First-principles data

CeGa (R-3m) by PBEsol+D3(BJ) => average volume per atom 19.7 Å³ per atom
BaCdIn (C2/m) by r2SCAN => average volume per atom 32.5 Å³ per atom
Ge2N2O (Imm2), +1% biaxial strain in the (100) plane by r2SCAN+rVV10 => average volume per atom 13.9 Å³ per atom; vs experiment: unstrained Ge2N2O (Cmc21): volume = 13.68 Å³/atom (diffraction)
Y3CoZn2 (P4/mmm), at a pressure of 3 GPa by LDA => average volume per atom 19.0 Å³ per atom
GaAlB6N8 (Pmm2), at a pressure of 1 GPa by GFN1-xTB (tight binding) => average volume per atom 10.7 Å³ per atom
Ru2Co2Cu2AlGa (P4mm) by r2SCAN (remark: doubtful) => average volume per atom 12.3 Å³ per atom
Sr2CuWO6 (C2/m) by r2SCAN => average volume per atom 12.6 Å³ per atom; vs experiment: Sr2CuWO6 (I4/m): volume = 12.32 Å³/atom (diffraction)
CdPb4Se5 (I4/mmm), (110) biaxial strain, ε = -1% by r2SCAN => average volume per atom 27.9 Å³ per atom
Fe4Ir8In3Ga (Pm-3m) by PBEsol => average volume per atom 14.5 Å³ per atom
MoPd7 (I4/mmm) by GFN1-xTB (tight binding) => average volume per atom 16.1 Å³ per atom
TiAu4 (I4/m) by HSE06 => average volume per atom 16.9 Å³ per atom
NaBiSn2O6 (C2/m) by MACE-MPA-0 (machine-learned potential) => average volume per atom 16.9 Å³ per atom
Y2ScGaN4 (I-4m2) by PBEsol => average volume per atom 12.5 Å³ per atom
Sc4RhAu2Ga (R-3m), at a pressure of 6 GPa by PET-MAD-S 1.6 (machine-learned potential) => average volume per atom 17.6 Å³ per atom
C7H4Cl2O (P21), at a pressure of 4 GPa by LDA => average volume per atom 9.5 Å³ per atom; vs experiment: C7H4Cl2O (P21) at ambient pressure: volume = 12.56 Å³/atom (120 K, diffraction)
LiSb3O4F2 (Amm2) by PBEsol (remark: doubtful: two programs disagree under PBEsol) => average volume per atom 15.6 Å³ per atom
CaPdBN (P4/nmm), +1% biaxial strain in the (110) plane by PBEsol => average volume per atom 13.4 Å³ per atom
bcc Nb, (110) biaxial strain, ε = +0.8% by HSE06 => average volume per atom 17.9 Å³ per atom; vs experiment: unstrained Nb (Im-3m): volume = 18.07 Å³/atom (diffraction)
C10H8BCl2N2 (P-1), at 2 GPa by r2SCAN+D3(BJ) (remark: doubtful: the cell isn't fully relaxed) => average volume per atom 9.7 Å³ per atom; vs experiment: C10H8BCl2N2 (P-1) at ambient pressure: volume = 11.18 Å³/atom (100 K, diffraction)
Cs4AuI2Cl (P-1) by PET-MAD-S 1.6 (machine-learned potential) => average volume per atom 51.7 Å³ per atom
LiBaSbICl5 (P1) by r2SCAN => average volume per atom 30.9 Å³ per atom
RhPt5 (Cmmm) by HSE06 => average volume per atom 14.9 Å³ per atom
FeCo2Ga4 (I4/mmm) by PBEsol => average volume per atom 12.8 Å³ per atom
Fe7Pd9 (I4/mmm) by HSE06 (remark: not the ground state) => average volume per atom 14.7 Å³ per atom